Calculated properties

With r2SCAN, we obtain for TiZr2Pb3O9 in #156 an incompressibility of 129 GPa.
With RPBE, we obtain for the (11-1) surface of Pd5B2 in #15 a surface energy per unit area of 1.21 J/m2.
With r2SCAN, we obtain for Ti2ZrC2 in #166 a specific surface energy of the easiest face in its most favourable termination of 1.70 J/m2 and a Φ (lowest-energy face, lowest-energy termination) of 4.49 eV.
With r2SCAN, we obtain for the (100) surface of In2Zr6N in #225 a surface energy per unit area of 1.56 J/m2.
Calculations on naquite (iron monosilicide) with r2SCAN yield a theoretical band-gap energy of 0.00 eV. In experiments on FeSi (P213), the band gap is 0.07 eV (cubic B20, single crystal, 10 K, infrared reflectivity with Kramers-Kronig analysis).
Calculations on Th5Sn3 in P63/mcm with r2SCAN+rVV10 yield a density ρ of 10.19 g/cc, an energy relative to competing phases of 14 meV atom⁻¹, an E_coh per atom of 5.84 eV atom⁻¹ and an electronic DOS g(E_F) of 0.53 per eV per atom.
Calculations on Cr7Ba8SbF40 in #1 with r2SCAN+U yield an incompressibility of 47 GPa.
With HSEsol, we obtain for Zn12HgMg3Te16 in #119 a theoretical band-gap energy (incl. SOC) of 1.80 eV, a density ρ of 5.51 g/cc and an energy relative to competing phases of 10 meV atom⁻¹.
With DD-RSH-CAM with spin-orbit coupling, we obtain for pyrite-type MgSe2 in #205 a theoretical band-gap energy of 3.01 eV.
Calculations on V2MgO5 in #63 with r2SCAN+U yield a surface oxygen vacancy formation energy of 3.55 eV.
Calculations on rock-salt gadolinium antimonide with r2SCAN+rVV10 yield an E_form of -1.35 eV atom⁻¹. As measured, it has a formation enthalpy of -262 kJ/mol (300 K).
Calculations on In3AsSe6 in #8 with HSE06+D3 yield an E_form of -0.50 eV atom⁻¹.
Calculations on MgCrO4 in Cmcm with r2SCAN yield a modulus of elasticity in shear of 48 GPa and an elastic modulus of 118 GPa.
With r2SCAN, we obtain for Hf7Te in Fm-3m an incompressibility of 109 GPa.
With r2SCANh, we obtain for TaAl15C8 in P3m1 a density ρ of 3.58 g/cc and an energy relative to competing phases of 241 meV atom⁻¹.
Calculations on beta-indium(III) selenide in #166 with rev-vdW-DF2 yield a net spin moment of 0.00 μB/atom.
Calculations on Ag5Al4 in P-1 with r2SCAN yield a modulus of elasticity in shear of 45 GPa and an elastic modulus of 118 GPa.
With r2SCANh, we obtain for ZnCd2Hg2Te5 in #119 a net spin moment of 0.00 μB/atom.
With r2SCAN+rVV10, we obtain for SnHfSrBaO6 in #216 a volume of 13.9 Å3/atom.
With HSE06, we obtain for MgFe2O4 in Imma a largest site-resolved magnetic moment of 3.98 Bohr magnetons, a saturation magnetic polarisation J_s of 0.00 T and a magnetic energy difference ΔE = E_other − E_FM (lowest-energy other order) of -204 meV per magnetic atom. When MgFe2O4 (magnesioferrite, Fd-3m) is measured, the saturation magnetisation is 0.138 T. When MgFe2O4 (spinel, Fd-3m) is measured, the ordered moment is 2.48 μB (for Fe, Fe3+ on octahedral B site, 14 mol% Mg on A sites, neutron diffraction).
Calculations on the (010) surface of Gd11BiAl20O48 in F222 with r2SCAN yield a surface energy per unit area of 1.86 J/m2.
With r2SCAN, we obtain for the (021) surface of Al3Mg9Sr in #12 a molecular H2 adsorption energy (DFT, r2SCAN) of -0.09 eV.
Calculations on GaHg2AgS4 in #121 with r2SCAN+rVV10 yield a net spin moment of 0.00 μB/atom.
With r2SCAN, we obtain for a dilute Ta solute in YHfN2 in R-3m an enthalpy of solution of Ta substituting for Hf of -0.29 eV, an enthalpy of solution of Ta substituting for Hf at the solubility limit of 0.56 eV and a volume change per Ta atom substituting for Hf of -2.9 Å^3.
With HSE06, we obtain for CdI2-type vanadium diiodide a theoretical band-gap energy of 3.74 eV.
With r2SCAN, we obtain for Ni6Ba2As5 in #139 a density ρ of 6.95 g/cc, an energy relative to competing phases of 37 meV atom⁻¹, an E_coh per atom of 4.18 eV atom⁻¹ and an electronic DOS g(E_F) of 0.66 per eV per atom.
With r2SCAN, we obtain for ordered CdTe0.75Se0.25 in #25 a volume of 33.5 Å3/atom.
With r2SCAN, we obtain for Ni3Cu3Li4Te2O16 in #5 a net spin moment of 0.00 μB/atom.
Calculations on the (20-1) surface of C6H8N4S in #15 with r2SCAN+rVV10 yield a surface energy per unit area of 0.20 J/m2.
Calculations on Zn24Ca7SrO32 in #1 with B3LYP yield a net spin moment of 0.00 μB/atom.
Calculations on GaCdAgTe3 in #8 with r2SCAN+rVV10 yield a density ρ of 5.87 g/cc, an energy relative to competing phases of 21 meV atom⁻¹ and an E_coh per atom of 2.84 eV atom⁻¹.
With RPBE, we obtain for the (001) surface of DyPd7Au4 in P-1 a DFT (RPBE) adsorption energy for H* of -0.13 eV.